Q: What does LDA give for MgFe₂O₄ [No. 227] (remark: not the ground state)?
A: The electronic density of states near the Fermi level (within about 0.4 eV) is 0.485 states/eV per atom, the spin polarization near the Fermi level is 1.89 % and the maximum site-projected spin moment is 4.080 μB.
As measured, it has an ordered moment of 2.48 μB (spinel, for Fe, Fe3+ on octahedral B site, 14 mol% Mg on A sites, neutron diffraction).

Task: estimate the r2SCAN result for Ti5FeSn2 [Amm2] (at 15 GPa).
Answer: electronic density of states near the Fermi level (within about 0.2 eV) 0.843 states/eV per atom, spin polarization near the Fermi level 16.25 % and maximum site-projected spin moment 2.130 μB

Q: What does BLYP give for an ultrathin sheet of ordered In₀.₇₅Ga₀.₂₅Te?
A: The harmonic average of the effective mass of holes over crystal directions is 2.595 m_0.

Task: estimate the PBE result for sphalerite ZnTe (+0.75% biaxial strain in the (001) plane) (remark: without LO-TO splitting).
Answer: ω_max(Γ) 168 cm-1
Experimentally, unstrained ZnTe (zinc blende, F-43m) has a highest zone-centre phonon of 177 cm⁻¹ (single crystal, 300 K, off-resonance Raman).

Q: What does LDA give for KMgSb [No. 129] (-3% biaxial strain in the (001) plane)?
A: The ε_zz (z normal to the (001) plane) is 2.333 %.

Q: What does PBEsol give for ordered In₀.₅Al₀.₅N [No. 8] (Cm order with 54% unlike pairs)?
A: The energy relative to the ordered P3m1 structure is -33.49 meV atom⁻¹.

Task: estimate the WC result for Fe2PtPd [I4/mmm].
Answer: electronic density of states near the Fermi level (within about 0.4 eV) 0.775 states/eV per atom, spin polarization near the Fermi level -50.07 % and maximum site-projected spin moment 2.993 μB

Task: estimate the PBEsol result for CdZn2SeTe2 [Cm] (-2.4% biaxial strain in the (010) plane).
Answer: effective mass of electrons 0.08 m_0

Task: estimate the PBE result for W3MoSe7Te [Cm] (+3.38% shear strain between [001] and [010]) (remark: doubtful).
Answer: effective mass of electrons 0.60 m_0

Q: What does r2SCAN give for NaSbTe₂ [No. 123]?
A: The theoretical energy gap is 0.0 eV.
When NaSbTe2 (alloy, Fm-3m) is measured, the band gap is 0.47 eV.

Q: What does PBEsol give for Au₃Sn₂Bi₂ [No. 8] (at 9 GPa)?
A: The V/N is 22 Å³ per atom.

Task: estimate the revPBE result for an ultrathin sheet of PbSe (+1% uniaxial strain in its plane, at right angles to a shortest lattice vector).
Answer: theoretical minimum direct energy gap 1.263 eV

Task: estimate the PET-OMat-S (machine-learned potential) result for Mn₆Cd₂CN [No. 123].
Answer: formation enthalpy -0.1 eV/atom

Q: What does PBE+D3(BJ) give for ordered TiCl₁.₅I₁.₅ [No. 6] (remark: doubtful)?
A: The electronic density of states near the Fermi level (within about 0.2 eV) is 0.509 states/eV per atom and the spin polarization near the Fermi level is 38.57 %.

Task: estimate the PBE result for Sn3Si2C3 [P3m1].
Answer: V/N 18 Å³ per atom

Q: What does PBEsol give for Rb₂LiFeF₆ [No. 164]?
A: The net magnetic moment μ is 0.5 μ_B/atom.

Task: estimate the r2SCAN result for SrLaFe₂O₅ [No. 26].
Answer: net magnetic moment μ 0.1 μ_B/atom

Q: What does PBE give for Al₂NP [No. 156]?
A: The lattice parameter a is 3.486 Å, the cell parameter along the c axis is 5.798 Å, the crystal density is 2.693 g/cc and the average distance from each atom to its closest neighbor is 2.036 Å.

Q: What does r2SCAN give for ordered SnS₁.₅Se₀.₅ [No. 44] (-0.75% biaxial strain in the (001) plane)?
A: The lattice parameter a is 7.369 Å, the lattice constant b is 7.469 Å, the cell parameter along the c axis is 10.61 Å, the crystal density is 4.691 g/cc, the average distance from each atom to its closest neighbor is 2.595 Å and the d_min(Sn–first shell) is 2.574 Å.

Task: estimate the PBEsol result for NbCo₂ [No. 227].
Answer: D(E_F) 1.488 states/eV per atom

Q: What does PBEsol give for ordered In₀.₅Al₀.₅Sb [No. 156] (P3m1 order with 17% unlike pairs)?
A: The crystal density is 5.014 g/cc, the average distance from each atom to its closest neighbor is 2.721 Å, the lattice parameter a is 4.485 Å and the cell parameter along the c axis is 21.97 Å.

Q: What does PET-OMAD-S (machine-learned potential) give for CaGa₂As₂ [No. 166] (+2% uniaxial strain along [11-20], other dimensions held)?
A: The strain-induced change in total energy is 3.119 meV atom⁻¹ and the uniaxial tensile stress (negative in compression) is 2.152 GPa.

Task: estimate the SevenNet-l3i5 (machine-learned potential) result for Hf₂CO [No. 166].
Answer: formation enthalpy -1.8 eV/atom

Task: estimate the PBEsol result for ThIn₄C₄ [No. 87].
Answer: lowest zone-centre optic mode frequency (negative when imaginary) -50.55 cm-1

Q: What does MACE-MPA-0 (machine-learned potential) give for TiSiO₄ [No. 5]?
A: The formation enthalpy is -3.0 eV/atom.

Q: What does r2SCAN+rVV10 give for SnSi₂ [No. 164]?
A: The theoretical energy gap is 0.2 eV.

Task: estimate the LDA result for RuNi₂Cu [No. 187] (remark: doubtful: it includes the strain energy of another functional's geometry).
Answer: formation enthalpy 0.2 eV/atom

Task: estimate the PET-OMAD-S (machine-learned potential) result for cubic K₂TeCl₆.
Answer: lowest zone-centre optic mode frequency (negative when imaginary) -44.01 cm-1

Q: What does PBE give for MnCo7 [P4/mmm] (+2.4% biaxial strain in the (001) plane, other dimensions held)?
A: The electronic density of states near the Fermi level (within about 0.2 eV) is 1.450 states/eV per atom, the spin polarization near the Fermi level is -29.05 % and the maximum site-projected spin moment is 2.485 μB.

Task: estimate the PBE result for AgSbZr₂O₆ [No. 123].
Answer: V/N 14 Å³ per atom

Task: estimate the r2SCAN result for SbSe3 [P4/mmm] (remark: without LO-TO splitting).
Answer: ω_max(Γ) 116 cm-1

Task: estimate the PBE result for ordered InP₀.₅Sb₀.₅ [No. 160] (at 2 GPa).
Answer: ΔV/V_0 -3.967 %